Relaxed structures from a DFT study of Si on S's site in CdS (P63mc)

They can include metastable forms and reference structures, such as a clean host or a free molecule. Learned potentials proposed many of the starting structures, and made any amorphous part.

A periodic cell (Cd24S23Si, charge +4), relaxed in r2SCAN+rVV10:
48
Lattice="8.2872 0 -6.7361 -4.1436 7.1769 -6.7361 4.1436 7.1769 6.7361" pbc="T T T"
Cd 1.646 8.089 -9.928
S 4.116 4.742 -7.561
S 2.093 8.323 -7.514
S 6.225 8.369 -7.514
Cd 4.142 9.592 -6.854
Cd 6.144 5.941 -6.755
Cd 2.064 5.902 -6.723
Cd 8.276 9.589 -6.697
S -2.12 5.778 -4.275
S 6.015 6.066 -4.253
S 4.118 9.646 -4.331
S -0.496 9.756 -4.317
S 4.125 2.397 -4.2
S 1.999 5.952 -4.2
S 8.272 9.481 -4.191
S 6.247 13.11 -4.225
Cd -0.005 4.64 -3.449
Cd 6.126 8.463 -3.374
Cd 4.17 11.95 -3.35
Cd 4.064 4.747 -3.337
Cd 2.442 8.197 -3.316
Cd 8.225 11.871 -3.319
Cd 0.191 12.07 -3.192
Cd 8.014 5.401 -3.105
Cd -1.69 7.825 -3.102
Cd 10.365 8.798 -3.112
S 2.062 1.137 -0.86
S -0.079 4.803 -0.912
S 6.209 8.345 -0.867
S 2.032 8.447 -0.886
S 4.151 11.936 -0.85
S 4.114 4.795 -0.813
S 8.284 4.836 -0.772
S -0.033 11.957 -0.766
S 10.423 8.44 -0.665
Cd 2.003 6.043 -0.3
Cd 4.15 2.366 -0.247
Cd 4.16 9.557 -0.055
Cd 2.096 13.107 -0.056
Cd 0.095 2.453 -0.021
Cd 6.162 6.003 0.023
Cd 10.37 6.019 0.007
Cd 8.228 9.552 0.008
Si 1.733 3.441 1.973
S 1.988 5.53 2.389
S 6.265 5.971 2.522
S 4.14 9.443 2.47
Cd 6.206 8.345 3.347

A periodic cell (Cd24S23Si, charge +3, atomic moments summing to 0.5 μB), relaxed in r2SCAN+rVV10:
48
Lattice="8.2872 0 -6.7361 -4.1436 7.1769 -6.7361 4.1436 7.1769 6.7361" pbc="T T T"
Cd 4.097 4.742 -9.992
Cd 1.655 8.108 -9.864
S 4.165 4.785 -7.492
S 6.17 8.315 -7.546
S 2.051 8.376 -7.464
Cd 4.143 9.548 -6.695
Cd 8.175 9.581 -6.682
Cd 6.229 13.152 -6.69
Cd 2.118 5.986 -6.632
Cd 6.183 5.973 -6.614
Si 9.297 4.08 -5.065
S 4.184 2.408 -4.247
S -2.186 5.962 -4.213
S 0.011 9.611 -4.19
S 4.15 9.598 -4.191
S 8.167 9.576 -4.176
S 6.222 13.119 -4.171
S 2.014 6.005 -4.071
S 6.078 6.086 -4.116
Cd -0.072 4.728 -3.848
Cd 10.114 8.248 -3.455
Cd 4.087 4.754 -3.378
Cd 2.103 8.457 -3.382
Cd 4.165 11.915 -3.251
Cd 0.048 11.97 -3.296
Cd -1.692 8.157 -3.221
Cd 6.133 8.435 -3.212
Cd 7.823 4.664 -3.087
S 2.118 1.13 -0.885
Cd -0.048 2.289 -0.923
S 4.259 4.712 -0.874
S 10.238 8.293 -0.922
S 2.018 8.559 -0.85
S -0.052 11.945 -0.808
S 8.285 4.765 -0.71
S 6.157 8.344 -0.705
S 4.179 11.966 -0.703
Cd 2.376 6.199 -0.363
S 0.149 4.737 -0.304
Cd 4.074 2.389 0.042
Cd 8.243 9.563 -0.039
Cd 2.025 13.109 -0.047
Cd 6.219 5.963 0.109
Cd 4.129 9.574 0.099
S 2.182 5.885 2.259
S 6.259 5.932 2.613
S 4.054 9.436 2.71
Cd 6.294 8.329 3.29
